DFT results

CdSe (space group Fm-3m), Ge substituting for Se, 1 in 16 by PET-OMat-S (machine-learned potential) => energy of substitution 2.48 eV
Co2PtNi8 (0 0 1) surface (space group No. 12), 16.1 Å thick film by DFT (r2SCAN) => vacuum work function 4.27 eV
Ag6SiSO8 (space group No. 141), Pb dopant on an Ag site (Pb(Ag)) (4-fold site), 1 of 12 replaced by hybrid DFT (HSE06) => calculated largest spacing between adjacent energy levels near the Fermi level 0.949 eV, calculated occupied-unoccupied gap 0.000 eV
YTaN2 (11-20) surface (space group No. 194), 6.3 Å thick film by DFT-PBEsol => DOS within ~0.2 eV of E_F 0.457 states/eV per atom
ZrPtSi2 (space group No. 63), Ga dopant on a Si site (Ga(Si)) (3-fold site), 1 of 36 replaced by SOGGA (remark: doubtful: it includes the strain energy of another functional's geometry) => energy of substitution 0.66 eV
Ti4WCo3 (space group No. 123) by BEEF-vdW => DOS within ~0.2 eV of E_F 0.997 states/eV per atom
hexagonal YGaO3 (space group No. 185), Sr dopant on an Y site (Sr(Y)) (site 1 of 2), 1 of 6 replaced by AK13 => calculated largest spacing between adjacent energy levels near the Fermi level 3.878 eV, calculated occupied-unoccupied gap 0.000 eV
HfAgZn (space group P-62m), (10-10) surface, 13.4 Å film by BEEF-vdW => vacuum work function 4.30 eV
monoclinic Ba2TiO4, Sb dopant on a Ti site (Sb(Ti)), 1 of 4 replaced by RS-DDH (remark: doubtful) => calculated largest spacing between adjacent energy levels near the Fermi level 2.466 eV
InSn (space group P-6m2), (11-20) surface, 14.6 Å film by optPBE-vdW (remark: doubtful: the cells may differ in a second way, such as a distortion that only some of them made, so their differences needn't come from the stated change) => vacuum work function 4.19 eV
Lu2Si2O7 (space group C2/m), Re substituting for Si, 1 in 6 by mTASK => calculated largest spacing between adjacent energy levels near the Fermi level 3.196 eV, calculated occupied-unoccupied gap 1.217 eV [observed: undoped Lu2Si2O7 (C2/m): optical gap = 7.15 eV (10 K, exciton peak in synchrotron VUV luminescence excitation)]
VCu2 (space group P6/mmm), (10-10) surface, 17.9 Å film by rev-vdW-DF2 => vacuum work function 5.37 eV
ordered GaP0.8Sb0.2 (0 1 0) surface (space group No. 8), 5.9 Å thick film by DFT-PBEsol => specific surface energy 0.80 J/m2
MoCu5 (space group P4/mmm), (110) surface, 5.4 Å film by DFT-PBEsol (remark: doubtful) => DOS within ~0.2 eV of E_F 0.726 states/eV per atom
low quartz (SiO2), Sn dopant on a Si site (Sn(Si)), 1 of 9 replaced by HISS => calculated largest spacing between adjacent energy levels near the Fermi level 7.232 eV, calculated occupied-unoccupied gap 7.232 eV [observed: undoped SiO2 (quartz, P3121): band gap = 9.0 eV (approximate)]
AuIn8 (1 1 0) surface (space group No. 139), 13.9 Å thick film by DFT (r2SCAN) => vacuum work function 4.16 eV
Ta3V8Au (space group P3m1), Sc substituting for Ta (next to 3 Au, 1 Ta and 12 V), 16.7% Sc by DFT (LDA) => DOS within ~0.4 eV of E_F 1.072 states/eV per atom
Mg2Sc2MnS6 (space group No. 12) by hybrid DFT (HSE06) => a 6.341 angstrom, b 11.19 angstrom, cell length c 6.369 angstrom, ρ 2.999 g cm⁻³, average nearest-neighbor distance ⟨d_NN⟩ 2.546 angstrom, β angle of the conventional unit cell 109.0 deg
ScIrGa2 (space group Cmcm), (110) surface, 7.7 Å film by DFT (r2SCAN) => vacuum work function 3.53 eV
chalcopyrite CdSnP2, Ge dopant on a Sn site (Ge(Sn)), 1 of 10 replaced by DD-PBE0 => calculated largest spacing between adjacent energy levels near the Fermi level 0.999 eV, calculated occupied-unoccupied gap 0.999 eV [observed: undoped CdSnP2 (chalcopyrite, I-42d): band gap = 1.15 eV]
Sn2TeS6 (space group No. 162), sheet, layer count 2 by rev-vdW-DF2 => calculated smallest direct gap 1.628 eV
Ge (space group No. 164), Ta at a substitutional site (Ta(Ge)), 1 of 36 replaced by DFT (r2SCAN) => a 4.010 angstrom, cell length c 6.624 angstrom, avg. dopant–NN distance (4 neighbors) 2.524 angstrom
VRuFePt (space group No. 47) by DFT (r2SCAN) (remark: doubtful) => a 3.597 angstrom, b 3.821 angstrom, cell length c 3.977 angstrom
W3MoSe7Te (space group No. 6), S dopant on a Se site (S(Se)) (site 5 of 7), 1 of 28 replaced by HSE06+D3(BJ) => calculated largest spacing between adjacent energy levels near the Fermi level 1.100 eV, calculated occupied-unoccupied gap 1.100 eV